RPBE gives ScInN2(010) in No. 33 (film thickness 3.5 Å) a calculated direct band gap of 2.018 eV.

rVV10 gives Mo3PtTe2Se6 in No. 6 a D_calc of 7.269 g/cm^3, an average nearest-neighbor distance ⟨d_NN⟩ of 2.603 Å, a cell parameter a of 6.021 Å, a lattice parameter b of 3.439 Å, a unit-cell parameter c of 13.37 Å and an interaxial angle β in the conventional cell of 90.25 deg.

PBEsol gives a neutral aluminum-on-indium antisite defect (Al(In)) in GaIn2AlAs2Sb2 in No. 25 (32-atom supercell, elemental reference states) a ΔE_f of -0.25 eV.

PET-OMAD-S (machine-learned potential) gives Ga3AlP2As2 in No. 6 a formation energy of -0.39 eV atom⁻¹.

LDA gives Pb5Se3Te2(100) in No. 12 (film thickness 19.1 Å) an E_vac − E_VBM of 4.93 eV.

PET-OMat-S (machine-learned potential) gives La4Mn3Co5Ge4 in R3m a volume of 19.1 Å3/atom.

LDA predicts that Mo2NbTaO11 in No. 160 has an electron band mass of 0.65 m0.

PBE gives SnCdPSb(11-20) in No. 160 (film thickness 6.6 Å) (remark: doubtful: the gap is so narrow that the bands may be crossed or inverted) a calculated direct band gap of 0.087 eV.

Experiment gives NaCl (Fm-3m) a shear modulus of 15 GPa (cubic, polycrystal, 293 K), a Young's modulus of 40.1 GPa, a C11 of 49 GPa (rock-salt, 298 K), a C12 of 12.3 GPa (rock-salt, single crystal, 293 K), a C44 of 12.6 GPa (rock-salt, single crystal, 293 K) and a Poisson's ratio of 0.248 (treated as isotropic solid). TPSS gives NaCl a VRH shear modulus G of 13.75 GPa, a VRH-averaged elastic modulus E of 33.94 GPa, an elastic stiffness coefficient c11 of 44.33 GPa, an elastic stiffness coefficient c12 of 9.73 GPa, an elastic stiffness coefficient c44 of 11.79 GPa and a Poisson's ratio (Voigt–Reuss–Hill average) of 0.234.

PBEsol gives HfZrTiSiO8 in Imm2 an orientationally averaged effective hole mass (harmonic average) of 1.784 m0, a VRH shear modulus G of 103.3 GPa, a VRH-averaged elastic modulus E of 268.9 GPa, a maximum phonon frequency at Γ (simulation cell) of 833.6 cm⁻¹, a Poisson's ratio (Voigt–Reuss–Hill average) of 0.301 and a polycrystalline longitudinal sound velocity of 7.728 km/s.

PBEsol gives Y substituting for Hf (site 2 of 2) in Hf3ZrO8 in Pmm2 (1 in 6) a calculated largest gap near E_F of 4.435 eV and a calculated occupied-unoccupied gap of 0.000 eV.

HSE06@PBE gives a 2D slab of Ga6Te3Se2S (remark: doubtful) an E_vac − E_VBM of 5.96 eV.

PBEsol predicts that a neutral vacancy on the oxygen sublattice (V(O)) (next to 1 Ge and 2 Si) in GeSiO4 in No. 47 (36-atom supercell, elemental reference states) has a ΔE_f of 4.78 eV.

As measured, WMoS2Se2 (alloy, P63/mmc) has an optical gap of 1.74 eV (nanostructure, UV-Vis absorbance). HSE06@PBE gives WMoS2Se2 in P3m1 a calculated largest gap near E_F of 1.148 eV and a calculated occupied-unoccupied gap of 1.148 eV.

PBEsol gives a (001)-oriented film of IrO2 (~10 Å thick, outermost Ir replaced by Ge) (remark: doubtful) an average nearest-neighbor distance ⟨d_NN⟩ of 1.878 Å and a d_NN between a substituted site and the rest of the film of 1.818 Å.

SevenNet-l3i5 (machine-learned potential) predicts that C substituting for N (next to 1 Al and 5 Sc) in Sc3AlN4 in Cmmm (1 in 16) has a substitution energy of 3.20 eV.